Computed values

PET-OMat-S (machine-learned potential) predicts that Sn2GeSeTe2 (P3m1) (remark: without LO-TO splitting) has an ω_max(Γ) of 157 cm^-1.

r2SCAN+rVV10 gives orthorhombic lead sulfate (PbSO₄) (Pmn2₁, #31) (remark: without LO-TO splitting) an ω_max(Γ) of 1126 cm^-1. When PbSO4 (Pnma) is measured, the highest zone-centre phonon is 1157 cm⁻¹ (Raman).

MACE-MPA-0 (machine-learned potential) predicts that monoclinic Cr₃Mo₃N₈Nb₂ (Pm, #6) (remark: not the ground state; doubtful: it relaxed to a cell whose proportions differ from the given one's by over 8%; without LO-TO splitting) has an ω_max(Γ) of 574 cm^-1.

MACE-MPA-0 (machine-learned potential) predicts that monoclinic Ge₂PdSi₂Ti₃ (Pm, #6) (remark: without LO-TO splitting) has an ω_max(Γ) of 282 cm^-1.